DFT results

Formula & Symmetry & System & Functional & Remark & Atomic volume [Å³ per atom] & measured \\
\hline
gallium orthovanadate (GaVO4) & Cmcm & - & PET-OMat-S+D3(BJ) (machine-learned potential) & - & 11.8 & - \\
scandium sesquiselenide (Sc2Se3) & Fddd & +3% [001] uniaxial strain & PBEsol & - & 23.5 & - \\
niobium diphosphide (NbP2) & C2/m & (001)-plane biaxial strain: +2% & optB88-vdW & - & 16.8 & - \\
2H-VS2 & P63/mmc & - & LDA & doubtful & 15.8 & - \\
LaTlS2 & P2/m & P2/m-type order, 67% pairs of dissimilar atoms & PBEsol & - & 25.8 & - \\
palladium monoselenide (PdSe) & P63mc & - & r2SCAN+rVV10 & - & 21.5 & PdSe (P42/mbc): volume = 19.50 Å³/atom (153 K, diffraction) \\
Zr2Mo2CrC5 & R3m & +2% uniaxial strain along [0001] & PBEsol & - & 10.8 & - \\
YSi2 & P6/mmm & -1% uniaxial strain along [0001] & SevenNet-l3i5 (machine-learned potential) & - & 19.2 & unstrained YSi2 (P6/mmm): volume = 17.53 Å³/atom (diffraction) \\
HgS & P63/mmc & - & vdW-DF-cx & - & 21.2 & HgS (F-43m): volume = 25.05 Å³/atom (diffraction) \\
Ti3Cr3C4 & P3m1 & - & r2SCAN & doubtful & 11.6 & - \\
RbBrCl2 & R-3m & (0001)-plane biaxial strain: +2% & PET-OMAD-S (machine-learned potential) & - & 30.8 & - \\
Ge2Hg2STe3 & P4/mmm & - & r2SCAN & - & 26.5 & - \\